Compound & Space group & System & Functional & Calculated lowest direct band-gap energy E$_{dir}$ [eV] & experiment \\
\hline
tetragonal KHF$_{2}$ & - & - & GGA-PBEsol & 7.125 & - \\
cubic ZnTe & - & - & GW (G₀W₀@LDA) & 2.062 & band gap 2.26 eV (cubic, 300 K) \\
tetragonal WO$_{3}$ & P4/nmm, no. 129 & at 8 GPa & HSE06@PBE & 2.242 & WO3 (P21/c) at ambient pressure: smallest direct gap 3.5 eV (direct optical gap, photoelectrochemical) \\
ordered AlIn$_{0.5}$Ga$_{0.5}$Se$_{3}$ & R3, no. 146 & at 6 GPa & HSE06@PBE & 1.660 & - \\
Ga3AlN4 & P3m1 & -0.5% biaxial strain in the (0001) plane & GW (G₀W₀@PBEsol) & 3.844 & Ga3AlN4 (alloy, P63mc): band gap 3.95 eV (film, 106 nm, 300 K, spectroscopic ellipsometry) \\
ordered H$_{2}$Mg$_{0.5}$Zn$_{0.5}$O$_{2}$ & C2/m, no. 12 & +0.75% uniaxial strain along [010] & HSE06@PBE & 5.370 & - \\
ZnWO$_{4}$ & P2/c, no. 13 & +2% biaxial strain in the (100) plane & PBE0@PBE & 5.286 & - \\
AgTlTeO3 & Iba2 & - & r²SCAN & 2.402 & - \\
H$_{2}$ZnSO$_{5}$ & P-1, no. 2 & -3.6% biaxial strain in the (100) plane & HSE06@PBE & 6.838 & - \\
ordered Si$_{0.25}$Ge$_{0.75}$ & P-4m2, no. 115 & - & WC & 0.538 & - \\
CdSnO$_{3}$ & R-3, no. 148 & on the lattice of MnSnO3 & GGA-PBEsol & 1.564 & unstrained CdSnO3 (ilmenite, R-3): band gap 3.07 eV \\
ordered Ga$_{0.5}$In$_{0.5}$N & R-3m, no. 166 & -3.6% biaxial strain in the (0001) plane, other dimensions held & HSE06@PBE & 2.193 & Ga0.5In0.5N (alloy, wurtzite, P63mc): band gap 1.75 eV (film, 295 K, optical absorption) \\
tetragonal LaOCl & - & - & GW (G₀W₀@PBE) & 6.589 & - \\
Y$_{3}$Si$_{6}$N$_{11}$ & P4bm, no. 100 & at 9 GPa & GGA-PBEsol & 3.154 & - \\
ordered Na$_{0.5}$Li$_{0.5}$BaP & P-62m, no. 189 & - & PBE+D3(BJ) & 0.782 & - \\
AsI$_{3}$ & R-3, no. 148 & at 1 GPa & LDA & 1.853 & - \\